First-principles data

Crystal & Space group & System & Method & Remark & Result & observed \\
\hline
rosiaite-type nickel antimonate & P$\bar{3}$1m & - & LDA & - & cell volume per atom 11.1 Å³/atom & - \\
GaAlP$_{2}$ & P$\bar{4}$m2 & at 3 GPa & PET-MAD-S 1.6 (machine-learned potential) & - & cell volume per atom 19.7 Å³/atom & - \\
CoPt$_{3}$GeSi$_{3}$ & Pm & at 4 GPa & PBE & - & maximum first-shell Pt–neighbour separation r$_{max}$ 2.943 Å; change in cell volume -2.139 % & - \\
γ-InSe & R3m & - & PBE+D3(BJ) & without LO-TO splitting & highest Γ-point phonon frequency 222 1/cm & highest zone-centre phonon = 225 cm⁻¹ (γ (3R), single crystal, A1 nonpolar mode, Raman scattering) \\
GeSe & - & sheet, +1.5% biaxial strain in its plane & PBEsol & - & avg. NN distance r$_{NN}$ 2.500 Å; thickness between the outermost atoms 2.606 Å; d$_{min}$(Se–first shell) 2.500 Å; maximum first-shell Se–neighbour separation r$_{max}$ 2.673 Å & - \\
CdNbSb$_{2}$ & P3m1 & - & MACE-MPA-0 (machine-learned potential) & - & cell volume per atom 28.8 Å³/atom & - \\
SrCaGa$_{2}$H$_{2}$F$_{8}$ & I4/mmm & -1% biaxial strain in the (100) plane & PBEsol & - & theoretical VBM–CBM gap 4.60 eV & - \\
SnGe9 & Imm2 & at 2 GPa & r2SCAN+D3(BJ) & - & theoretical VBM–CBM gap 0.25 eV & Ge0.9Sn0.1 (alloy, Fd-3m): smallest direct gap = 0.53 eV (film, 59 nm, 82 K, photovoltage spectroscopy) \\
C (carbon) & R$\bar{3}$m & +1.6% biaxial strain in the (0001) plane, other dimensions held & rev-vdW-DF2 & - & avg. NN distance r$_{NN}$ 1.446 Å; d$_{min}$(C–first shell) 1.446 Å; maximum first-shell C–neighbour separation r$_{max}$ 1.446 Å & - \\
TaNbAs$_{2}$ & Imm2 & +0.5% biaxial strain in the (001) plane & PET-OMat-S (machine-learned potential) & - & ΔE vs. the undeformed cell 0.849 meV atom⁻¹; avg. in-plane stress (+ = tension) 1.525 GPa & - \\
delafossite CuRhO$_{2}$ & - & - & SevenNet-0 (machine-learned potential) & - & cell volume per atom 12.2 Å³/atom & volume = 11.71 Å³/atom (diffraction) \\
HfVO$_{4}$ & I$\bar{4}$m2 & spins alternating (101) planes & PBEsol & doubtful & DOS near E$_{F}$ (about ±0.4 eV) 0.420 states/eV per atom & - \\
TaMo & Cmmm & - & PBE & without LO-TO splitting & highest Γ-point phonon frequency 214 1/cm & - \\
tetragonal hafnium oxide & - & - & GW (G0W0 from PBE) & - & theoretical lowest direct band-gap energy E$_{dir}$ 6.429 eV & HfO2 (monoclinic, P21/c): smallest direct gap = 5.61 eV (powder, 300 K, diffuse reflectance) \\
In$_{2}$ScGaO$_{6}$ & P$\bar{6}$m2 & on the lattice of In2ScAlO6 & MACE-MPA-0 (machine-learned potential) & - & compression modulus 172 GPa & - \\
hcp palladium & - & - & EAM (force field) & without LO-TO splitting & highest Γ-point phonon frequency 205 1/cm & - \\